First-principles data

Compound & Symmetry & Functional & Cell volume per atom [Å³ per atom] & experiment \\
\hline
Cd3ZnSeS3 & Pmm2 & LDA & 23.6 & - \\
lithium antimonide & Immm & GGA-PBEsol & 17.1 & Li3Sb (Fm-3m): volume 17.75 Å³/atom (diffraction) \\
GeSi2 & C2/c & PET-MAD-S 1.6 (machine-learned potential) & 21.0 & - \\
Ba$_2$TiNbS$_6$ & P-3m1 & MACE-MPA-0 (machine-learned potential) & 23.7 & - \\
LuAuGe & P63mc & LDA & 19.0 & volume 19.68 Å³/atom (diffraction) \\
Ga$_3$Al$_2$As$_2$Sb$_3$ & R3m & GGA-PBE & 27.3 & - \\
TeMoO$_6$ & P4/mmm & LDA & 13.3 & - \\
AlIn$_3$P$_2$As$_2$ & Pm & PET-OMat-S+D3(BJ) (machine-learned potential) & 25.5 & - \\
GeSi$_3$ & Cm & PET-OMat-S (machine-learned potential) & 21.1 & - \\
HfSiC$_2$ & R3m & GGA-PBE & 13.4 & - \\
MnFe$_6$ & C2/m & GGA-PBEsol & 10.8 & - \\
In$_3$GaSb$_2$P$_2$ & Amm2 & GGA-PBEsol & 28.3 & - \\
HgCdSTe & P3m1 & Stillinger-Weber (force field) & 29.0 & - \\
Pb$_3$HfZrTiO$_9$ & Cm & GGA-PBE & 14.1 & - \\
ZrO2 & Pca21 & GGA-PBEsol & 11.2 & volume 11.28 Å³/atom (diffraction) \\
InGa$_3$Sb$_4$ & P-43m & r²SCAN & 30.4 & - \\
Ca2ScRuO6 & R-3 & SevenNet-l3i5 (machine-learned potential) & 12.4 & - \\
YSc$_2$AlN$_4$ & I4/mmm & PET-OMAD-S (machine-learned potential) & 11.4 & - \\
W$_3$Mo$_4$ & C2/m & EAM (force field) & 15.8 & - \\
dhcp Co & P63/mmc & MACE-MPA-0 (machine-learned potential) & 10.9 & Co (Fm-3m): volume 11.17 Å³/atom (diffraction) \\
NbB2 & Cmmm & PET-OMAD-S (machine-learned potential) & 9.1 & - \\
NbV5Ga2 & P-4m2 & SevenNet-0 (machine-learned potential) & 14.4 & - \\
LiCuAg$_6$O$_4$ & I222 & MACE-MPA-0 (machine-learned potential) & 14.7 & - \\
elpasolite cesium sodium indium chloride & - & r²SCAN & 29.4 & - \\
In$_2$Ga$_2$AlAs$_5$ & R3m & GGA-PBEsol & 24.8 & - \\
LaYBi$_2$Se$_4$ & P4/mmm & LDA & 26.5 & - \\
NaAgF2 & P4/mmm & PET-MAD-S 1.6 (machine-learned potential) & 14.0 & - \\
K$_4$IBr$_2$Cl & I4/mmm & GGA-PBEsol & 31.5 & - \\
akimotoite (magnesium metasilicate) & - & PBE+D3(BJ) & 8.9 & volume 8.75 Å³/atom (diffraction) \\
CoNi$_4$Si$_5$ & Cmmm & MACE-MPA-0 (machine-learned potential) & 11.0 & - \\
Th$_8$Cd$_3$Cu & P422 & GGA-PBEsol & 27.3 & - \\
tantalum pentoxide & C2/m & MACE-MPA-0 (machine-learned potential) & 13.8 & Ta2O5 (Pmmm): volume 12.73 Å³/atom (diffraction) \\